Calculated properties

1. Pt5NiGe4 (Amm2), (010) surface, 6.9 Å film: r²SCAN surface formation energy 1.2 J m-2
2. trigonal NiAl5(10-10) surface (P-3m1, trigonal), t_film = 9.8 Å: GGA-PBEsol calculated band gap 0.0 eV
3. orthorhombic CdTiO3 (Pmc2_1, orthorhombic): HSE calculated maximum gap around the Fermi energy 3.965 eV, calculated highest occupied to lowest unoccupied eigenvalue gap 3.965 eV; vs observed: CdTiO3 (Pnma): band gap = 2.8 eV (powder, diffuse reflectance)
4. triclinic K2B2Se7 (P-1, triclinic), Se(B) (q = 0), 44-atom host supercell: ωB97X calculated highest occupied to lowest unoccupied eigenvalue gap 5.077 eV, total magnetization of the cell 1 Bohr magnetons, largest local magnetic moment (spin contribution) 0.425 Bohr magnetons
5. tetragonal SrMgPd5P2 (P4/mmm, tetragonal), As(P), on 1 of 8 sublattice sites: GGA-PBEsol substitution energy 0.5 eV
6. Cu3Au-type PtCu3, Cd(Cu), on 1 of 24 sublattice sites: SOGGA substitution energy 0.0 eV
7. Mg9In4 (I4/m), Au substituting for Mg (site 3 of 3), 1 in 27: mBEEF electronic density of states near the Fermi level (within about 0.4 eV) 0.371 states/eV per atom
8. SrMgRh2Ge2 (P4mm): HSE03 electronic density of states near the Fermi level (within about 0.4 eV) 0.326 states/eV per atom
9. orthorhombic Ca2CoNiN2 (Pmmm, orthorhombic): r²SCAN lattice parameter a 3.487 angstrom, b lattice parameter 3.524 angstrom, unit-cell edge length c 7.084 angstrom
10. monoclinic Ga4BNP4(010) surface (Cm, monoclinic), t_film = 5.4 Å: OFR2 E_vac − E_VBM 5.3 eV
11. Sc3Zr (P63/mmc), (0001) surface, 10.1 Å film: r²SCAN vacuum work function 3.7 eV
12. rhombohedral Ti2SbTe2 (R-3m, rhombohedral), ultrathin sheet, 2-layer slab: rVV10 electronic density of states near the Fermi level (within about 0.2 eV) 0.739 states/eV per atom